Compound	Space group	Case	measured	Method	Remark	Result
F6MoNaTl2	Fm-3m	-	-	GW (G0W0@HSE06)	-	calculated band gap 4.09 eV
CsNaS2Zn	I-4m2	-	-	hybrid DFT (HSE06)	-	elastic constant C13 12.79 GPa; elastic constant C33 37.38 GPa; elastic constant C44 8.74 GPa; Poisson's ratio (Hill average) 0.274; longitudinal speed of sound in a polycrystal 3.472 km/s; transverse speed of sound in a polycrystal 1.937 km/s
CGe2Pb7	R3m	-	-	hybrid DFT (HSE06)	-	formation energy 0.66 eV/atom
Fe6Ge2Si	P-62m	-	-	LDA (VWN)	-	magnetic moment 1.30 μB/atom
AlGaMn6N2	Fm-3m	-	-	PET-OMat-S (machine-learned potential)	-	formation energy -0.38 eV/atom
CoLa3Sn	Pm-3m	(111) biaxial strain, ε = +0.8%	-	HISS+SOC	-	volume 29.8 Å³/atom
NiAs-type CuSn	-	(10-10) biaxial strain, ε = -2.4%	-	LAK	-	density of states within about 0.2 eV of the Fermi level 0.298 states/eV per atom; mean Fermi velocity 11.91 10⁵ m/s
Sr2Cr3As2O2	I-4m2	at 12 GPa	-	DFT (r2SCAN)	-	volume 15.0 Å³/atom
NiRhTi2	P4/mmm	-	-	DFT (r2SCAN)	-	volume 14.0 Å³/atom
Li6AsSb	P-6m2	-	-	TASK	-	electron effective mass 0.30 m_e
Co2GaV	P4/mmm	-	Co2GaV (Fm-3m): formation enthalpy -113.6 kJ/mol (powder, 298 K, high-temperature direct synthesis calorimetry)	DFT (r2SCAN)	-	formation energy -0.20 eV/atom
Cd5MgS2Te4	P3m1	-	-	DFT (PBEsol)	without LO-TO splitting	highest zone-center phonon 358 cm-1
Pt5Ti	Cmmm	-	-	DFT (r2SCAN)	-	volume 15.1 Å³/atom
Gd3SeTe2	P-3m1	-	-	DFT (PBEsol)	not the ground state	formation energy -1.62 eV/atom
MgNi4Zr	F-43m	-	-	LAK	-	volume 13.7 Å³/atom
TiNi2Ga	P4/mmm	-	-	PET-OMat-S (machine-learned potential)	-	shear modulus (Hill average) 36.95 GPa; Young's modulus (Hill average) 102.5 GPa; elastic constant C11 169.1 GPa; elastic constant C12 148.4 GPa; elastic constant C13 131.6 GPa; elastic constant C33 192.1 GPa
Ru2V	Immm	(100) biaxial strain, ε = +0.8%	-	DFT (r2SCAN)	-	volume 13.6 Å³/atom
Mo7Ge	Pm-3	-	-	DFT (LDA)	-	density of states within about 0.2 eV of the Fermi level 0.825 states/eV per atom
CaYAsS	R3m	-	-	DFT (PBEsol)	-	formation energy -1.82 eV/atom
β-GaS	P63/mmc	-2.25% uniaxial strain along [0001]	unstrained GaS (P63/mmc): volume 21.57 Å³/atom (diffraction)	MACE-MPA-0+D3(BJ) (machine-learned potential)	-	volume 21.0 Å³/atom
Br3F	Cmc21	at 4 GPa	-	rVV10	-	lowest optical phonon at the zone centre (negative if imaginary) 12.61 cm⁻¹
K4HgSb2	R-3m	-	-	WC	doubtful: it includes the strain energy of another functional's geometry	formation energy -0.43 eV/atom
Na2Ga2SeTe3	C2	-	-	DFT (r2SCAN)	-	volume 31.8 Å³/atom
La3AlO	Pm-3m	-	-	PET-OMAD-S (machine-learned potential)	-	shear modulus (Hill average) 24.11 GPa; Young's modulus (Hill average) 64.11 GPa; elastic constant C11 117.9 GPa; elastic constant C12 35.01 GPa; elastic constant C44 16.50 GPa; highest zone-centre vibration of the computed cell 344.2 cm⁻¹
Al2In3Zr3	P-62m	-	-	DFT (r2SCAN)	-	formation energy -0.40 eV/atom
TaTi2W5	C2/m	(001) in-plane biaxial strain of +4.5%, no out-of-plane cell relaxation	-	DFT (PBEsol)	-	lowest optical phonon at the zone centre (negative if imaginary) 109.3 cm⁻¹
PbZrO3	R-3	on the lattice of CaZrO3	-	DFT (LDA)	-	calculated smallest direct gap 2.720 eV
hexagonal Pd2Si	-	-	band gap 0 eV (a metal, no gap)	DFT (PBEsol)	-	calculated band gap 0.00 eV
AuCa2N	R-3m	-	-	DFT (PBEsol)	doubtful	electron effective mass 0.13 m_e
VNi2	Cmcm	-	-	MACE-MPA-0 (machine-learned potential)	-	formation energy -0.22 eV/atom
HW	P6_3/mmc	-	-	HISS+SOC	-	volume 8.6 Å³/atom
LaO6PtSb	P312	(0001) biaxial strain, ε = +0.8%	-	r2SCAN+D3(BJ)-ATM	-	calculated smallest direct gap 2.840 eV